Benchmark for CaHgPb (P63/mmc)

Volume. Measurements give 25.62 Å³/atom (diffraction). Calculations give 28.49 Å³/atom with r²SCAN, 26.82 Å³/atom with GGA-PBEsol and 27.51 Å³/atom with r2SCAN+rVV10.